Experiment gives PbO (P4/nmm) a volume of 19.83 Å³/atom (295 K, diffraction).
Task: estimate the PBE+D3(BJ) result for alpha-lead(II) oxide.
Answer: volume 20.1 A^3/atom